DFT results

BiSbS₃ in Cm, #8; PET-OMAD-S+D3(BJ) (machine-learned potential); volume per atom 22.3 Å³/atom
CdHgTe₂ in P3m1, #156; PBEsol; volume per atom 34.4 Å³/atom
Zn₃InSe₃S in P4/mmm, #123; PBEsol; volume per atom 19.2 Å³/atom
SrZn₄Cu in Cmmm, #65; r2SCAN; volume per atom 17.7 Å³/atom
Cs₂SnGeBr₃Cl₃ in Pmmm, #47; PET-OMat-S (machine-learned potential); volume per atom 35.7 Å³/atom
zinc-blende MgO; PET-MAD-S 1.6 (machine-learned potential); volume per atom 11.9 Å³/atom; vs observed: MgO (Fm-3m): volume = 9.44 Å³/atom (diffraction)
ilmenite MgTiO₃; LDA; volume per atom 10.0 Å³/atom; vs observed: volume = 10.25 Å³/atom (diffraction)
WVO₄ in Cmmm, #65; LDA; volume per atom 10.1 Å³/atom
Ni₂GeSi in Pmn2₁, #31; SevenNet-0 (machine-learned potential); volume per atom 12.9 Å³/atom
bcc K; PBEsol; volume per atom 69.2 Å³/atom; vs observed: volume = 71.77 Å³/atom (66 K, diffraction)
HgCdSeTe in R3m, #160; Stillinger-Weber (force field); volume per atom 30.7 Å³/atom
InAlGa₂O₆ in R3, #146; SevenNet-l3i5 (machine-learned potential); volume per atom 10.5 Å³/atom
AlGa3As4 in Pm-3m; SCAN; volume per atom 18.7 Å³/atom
SrCaBr₄ in R3̄m, #166; LDA; volume per atom 29.6 Å³/atom
Au₃Ga₃Sb₂ in Pmm2, #25; PBE; volume per atom 23.6 Å³/atom
LaYAl₂O₆ in R32, #155; PBE; volume per atom 10.9 Å³/atom